Calculated properties

Hf2SnS2Se4 (P3m1), uniaxial strain ε = +2% along [11-20]
functional: rVV10
calculated smallest direct gap: 1.141 eV

YScAlN3 (P3m1), uniaxial strain ε = +0.8% along [1-100]
functional: HSE
calculated smallest direct gap: 2.642 eV

InGaAl2P4 (Amm2), +1% biaxial strain in the (001) plane
functional: WC
calculated smallest direct gap: 1.318 eV

Rb2InLuS4 (P2/m)
functional: optPBE-vdW
calculated smallest direct gap: 1.430 eV

Na3Ta2NbO9 (Cmmm)
functional: r²SCANh
calculated smallest direct gap: 3.564 eV

tricalcium diphosphide (Ca3P2) (P-3m1)
functional: PBE0
calculated smallest direct gap: 3.115 eV

Ag2CdGeS4 (I-4)
functional: HSE
calculated smallest direct gap: 1.944 eV
experiment: Ag2CdGeS4 (Pna21): band gap = 2.32 eV (UV/vis/NIR diffuse reflectance)

Ba2CuAgCd2S5 (Cm), (001)-plane biaxial strain: +2.25%, cell clamped out of plane
functional: evGW0@PBEsol
calculated smallest direct gap: 1.601 eV

ScIn2N3 (Immm)
functional: HSE
calculated smallest direct gap: 2.501 eV

Na3Hg2In3Te8 (P-4), at 1.5 gigapascals
functional: evGW0@r²SCAN
calculated smallest direct gap: 1.597 eV

Mg2HfO4 (Imma)
functional: AM05+U
calculated smallest direct gap: 4.255 eV

Ba2MgN6C6O6 (R-3)
functional: RS-DDH
calculated smallest direct gap: 6.944 eV

In3AlSb2As2 (C2), at 0.5 gigapascals
functional: vdW-DF-cx
remark: doubtful: the gap is so narrow that the bands may be crossed or inverted
calculated smallest direct gap: 0.121 eV

BaSnN2 (P4/nmm)
functional: SCAN
calculated smallest direct gap: 0.347 eV

Ga2AlP3 (I-4m2), at 1.5 GPa
functional: PBEsol+D3(BJ)
calculated smallest direct gap: 1.654 eV

AuIn3As2Te2 (P-4m2)
functional: LC-ωPBE
calculated smallest direct gap: 4.292 eV

Be2ZnCdS4 (Pm)
functional: r²SCAN
calculated smallest direct gap: 2.941 eV

SiGeO4 (Cc), (001) biaxial strain, ε = -0.8%
functional: r²SCAN-L
calculated smallest direct gap: 4.910 eV

CuAl2AsS2 (I-4m2)
functional: HSE
calculated smallest direct gap: 2.024 eV

indium(II) sulfide (InS) (P-6m2)
functional: HSE06+D3(BJ)
calculated smallest direct gap: 1.702 eV
experiment: InS (β, orthorhombic): smallest direct gap = 2.58 eV

Pb5Se4Te (C2/m), uniaxial strain ε = -0.75% along [001]
functional: DFT-LDA
remark: doubtful: the gap is so narrow that the bands may be crossed or inverted
calculated smallest direct gap: 0.136 eV

CaMgTl2I6 (Pm)
functional: HSE
calculated smallest direct gap: 3.858 eV

Cs3RbNa2Sb2 (P3m1)
functional: B3PW91
calculated smallest direct gap: 1.326 eV

Hg2Zn4Se3Te3 (P3m1)
functional: HSE
calculated smallest direct gap: 0.255 eV

LaBiAl2O6 (Imm2), uniaxial strain ε = -1.5% along [100]
functional: RS-DDH+SOC
calculated smallest direct gap: 4.804 eV

InGa3N4 (P3m1)
functional: rSCAN
calculated smallest direct gap: 1.104 eV
experiment: InGa3N4 (alloy, P63mc): band gap = 2.55 eV (film, 105 nm, 295 K, optical transmission)

Ba3GeO5 (P-43m)
functional: rVV10
calculated smallest direct gap: 1.969 eV

barium aluminum tantalate (Ba2AlTaO6) (Fm-3m)
functional: GW (G0W0@HSE06)
calculated smallest direct gap: 5.801 eV

1T-SnSe2 (P-3m1), +1.12% shear strain between [11-20] and [0001]
functional: rVV10
remark: doubtful: it relaxed to a cell whose proportions differ from the given one's by over 8%
calculated smallest direct gap: 0.288 eV
experiment: unstrained SnSe2 (CdI2 type, P-3m1): smallest direct gap = 1.97 eV (single crystal, 77 K, allowed direct transitions, optical absorption edge)

RbTlPdF3Br (Pm), +2% biaxial strain in the (001) plane
functional: GW (G0W0@HSE06)
calculated smallest direct gap: 4.942 eV

H2As2ZrO6 (P-3m1), lattice parameters set to H2P2ZrO6 values
functional: rVV10
calculated smallest direct gap: 4.242 eV

Sc2InGa3N6 (P-3m1), on the lattice of Sc2InAl3N6
functional: HSE
calculated smallest direct gap: 2.973 eV